DFT results

Task: estimate the DFT-r2SCAN result for ScNiBiO (P4/nmm).
Answer: ρ_calc 7.94 g/cm^3, energy relative to competing phases 206 meV per atom, E_coh 5.03 eV atom⁻¹ and DOS at the Fermi level 0.56 per eV per atom

Q: What does DFT-r2SCAN give for GaFe₈ (I4/mmm)?
A: The formation energy E_f of the most favorable swap defect between two different elements is -0.30 eV.

Task: estimate the B3LYP result for Ca₃NiZr₄As₈O₃₂ (Fmm2).
Answer: ρ_calc 4.61 g/cm^3 and energy relative to competing phases 51 meV per atom

Task: estimate the DFT-r2SCAN result for LiLaAl (Imma).
Answer: modulus of rigidity 25 GPa and modulus of elasticity in tension 61 GPa

Q: What does HSE06 (on a learned potential's structures, which DFT didn't relax again where its forces were small, with any size correction from that potential's own relaxations, and in HSE06's lattice) give for Mn₂Ba₃O₈ (R3̄m)?
A: The HSE06 migration barrier of interstitial H along the lowest-energy path is 0.395 eV.

Task: estimate the r2SCAN+rVV10 result for Cr₂BiGdO₈ (I4̄m2).
Answer: bulk modulus B 131 GPa

Task: estimate the DFT-r2SCAN result for Ni₁₅HfGe₄ (P4/mmm).
Answer: ρ_calc 9.88 g/cm^3, energy relative to competing phases 11 meV per atom, E_coh 4.87 eV atom⁻¹ and DOS at the Fermi level 0.46 per eV per atom

Q: What does DFT-r2SCAN give for β-Ga₂Au₇ (remark: with most of the surface rearranged)?
A: The elongation of the Wulff polyhedron is 1, the ECS flatness is 1.037, the area-weighted mean surface energy from the Wulff construction is 0.79 J m-2, the ΔEf (5 nm particle) is 0.026 eV atom⁻¹ and the sphericity (Wulff construction) is 0.98.

Q: What does DFT-r2SCAN give for SrIrGe3 (I4mm)?
A: The elongation of the Wulff polyhedron is 1.12, the ECS flatness is 1, the fractional area of the dominant set of symmetry-equivalent faces on the Wulff polyhedron is 32 %, the area-weighted mean surface energy from the Wulff construction is 1.02 J m-2, the ΔEf (5 nm particle) is -0.414 eV atom⁻¹ and the sphericity (Wulff construction) is 0.96.

Task: estimate the DFT-r2SCAN result for Cu₂Ni (101̄0) (P3̄m1).
Answer: specific surface energy 2.0 J m-2

Task: estimate the r2SCAN+rVV10 result for ZnDyCsSe₃ (Cmcm).
Answer: cell volume per atom 30 Å3/atom
When it is measured, the volume is 29.59 Å³/atom (153 K, diffraction).

Task: estimate the DFT-r2SCAN result for BiTeO4 (Cc).
Answer: ρ_calc 7.90 g/cm^3, energy relative to competing phases -17 meV per atom and E_coh 3.88 eV atom⁻¹